formula & symmetry & system & theory & volume [Å³/atom] & measured \\
\hline
Se2 Ta1 Te2 W1 & P3m1, #156 & +0.75% biaxial strain in the (0001) plane & PBE+D3(BJ) & 22.7 & - \\
Ti4Ni4GeSi3 & Pm & at 12 GPa & MACE-MPA-0 (machine-learned potential) & 12.6 & - \\
GeSiO4 & P-3m1 & at 4 GPa & MACE-MPA-0+D3(BJ) (machine-learned potential) & 18.5 & - \\
Hf1 O8 Ti2 V1 & Cmmm, #65 & - & PET-OMat-S (machine-learned potential) & 11.1 & - \\
Cu1 Sn1 & R$\bar{3}$m, #166 & - & vdW-DF-cx & 18.4 & Cu1 Sn1 (P63/mmc): volume = 19.33 Å³/atom (diffraction) \\
rock-salt indium nitride & Fm$\bar{3}$m, #225 & - & GFN1-xTB (tight binding) & 14.3 & InN (P63mc): volume = 15.39 Å³/atom (diffraction) \\
C2 Ge5 Sn1 & P3m1, #156 & - & rev-vdW-DF2 & 18.4 & - \\
double perovskite Ba$_2$CaTeO$_6$ & - & at 6 GPa & PBE & 14.5 & - \\
YInF6 & P4/mmm & - & r²SCAN & 19.2 & - \\
Pt1 S2 Se2 Sn1 & Imm2, #44 & - & MACE-MPA-0 (machine-learned potential) & 24.1 & - \\
tungsten trioxide & Cmcm, #63 & - & r²SCAN & 14.0 & WO3 (P21/c): volume = 13.22 Å³/atom (diffraction) \\
Ag1 La1 Nb2 O7 & I$\bar{4}$m2, #119 & at 7.5 GPa & PBEsol & 13.6 & Ag1 La1 Nb2 O7 (I41/acd) at ambient pressure: volume = 14.63 Å³/atom (diffraction) \\